Calculated properties

fluorite-type AuIn₂, at 3 gigapascals by PBEsol (remark: without LO-TO splitting) → ω_max(Γ) 133 cm⁻¹
Ba₂NCl (R3̄m, No. 166) by PBEsol (remark: without LO-TO splitting) → ω_max(Γ) 361 cm⁻¹
CdAg (Pm-3m) by PBEsol (remark: without LO-TO splitting) → ω_max(Γ) 138 cm⁻¹
TiWRuAl (F4̄3m, No. 216) by AM05 (remark: without LO-TO splitting) → ω_max(Γ) 336 cm⁻¹
PtAs₂ (platinum diarsenide) (Pa3̄, No. 205) by PBEsol (remark: without LO-TO splitting) → ω_max(Γ) 281 cm⁻¹
Ga₂AlP₂As (I4̄m2, No. 119) by PET-OMAD-S (machine-learned potential) (remark: without LO-TO splitting) → ω_max(Γ) 427 cm⁻¹
PbZnS₂ (P6₃mc, No. 186) by PBEsol (remark: without LO-TO splitting) → ω_max(Γ) 313 cm⁻¹
NaYS2 (R-3m), at 2 GPa by PET-OMAD-S (machine-learned potential) (remark: without LO-TO splitting) → ω_max(Γ) 280 cm⁻¹; vs lab value: NaYS2 (R-3m) at ambient pressure: highest zone-centre phonon 279 cm⁻¹ (powder, Raman)
LiRhAl₂ (Fm3̄m, No. 225) by PBEsol (remark: without LO-TO splitting) → ω_max(Γ) 456 cm⁻¹
zinc-blende aluminum phosphide (F4̄3m, No. 216), -0.8% isotropic strain within the (110) plane by PBEsol (remark: without LO-TO splitting) → ω_max(Γ) 441 cm⁻¹; vs lab value: unstrained AlP (zincblende, F-43m): zone-centre TO phonon 54.5 meV
AuZn (Pm-3m), on the lattice of CuZn by PET-OMat-S (machine-learned potential) (remark: without LO-TO splitting) → ω_max(Γ) 232 cm⁻¹
NaCl (sodium chloride) by PBEsol (remark: without LO-TO splitting) → ω_max(Γ) 171 cm⁻¹; vs lab value: NaCl (Fm-3m): highest zone-centre phonon 164 cm⁻¹ (film, far-infrared transmission)
full-Heusler LuPd₂Sn by PBEsol (remark: without LO-TO splitting) → ω_max(Γ) 137 cm⁻¹
RbN3 (P4/mmm) by PET-MAD-S 1.6 (machine-learned potential) (remark: without LO-TO splitting) → ω_max(Γ) 2162 cm⁻¹; vs lab value: RbN3 (I4/mcm): highest zone-centre phonon 2008 cm⁻¹ (infrared)
fluorite-type lanthanum dihydride (Fm3̄m, No. 225), +2% isotropic strain within the (001) plane by PBEsol (remark: without LO-TO splitting) → ω_max(Γ) 948 cm⁻¹
TiHfCP (P3m1, No. 156) by PBEsol (remark: without LO-TO splitting) → ω_max(Γ) 555 cm⁻¹